When Sr8Ca7CrO16 (Cm) is calculated with r2SCAN0, the cell volume per atom is 15.1 A^3/atom. When monoclinic AsSeF (P21/c) is calculated with r2SCAN+rVV10, the cell volume per atom is 20.8 A^3/atom. When HfZr2Sn2N2 (R-3m) is calculated with DFT-r2SCAN, the cell volume per atom is 16.6 A^3/atom. We ran r2SCAN+rVV10 on hexagonal GeSe (P63mc) and found that its cell volume per atom is 30.7 A^3/atom. When GeSe (Pnma) is measured, the volume is 22.91 Å³/atom (diffraction). We ran DFT-r2SCAN on monoclinic NaLiPtCuSn2 (P21/c) and found that its cell volume per atom is 20.2 A^3/atom. When orthorhombic sodium copper vanadium sulfide (Na2CuVS4) (Fddd) is calculated with r2SCAN+rVV10, the cell volume per atom is 20.8 A^3/atom. We ran DFT-r2SCAN on monoclinic tantalum niobium mercury nitride (Ta12Nb3Hg3N7) (C2/m) and found that its cell volume per atom is 14.6 A^3/atom. When monoclinic Cu2BeSiTe4 (Pc) is calculated with r2SCAN+rVV10, the cell volume per atom is 24.8 A^3/atom.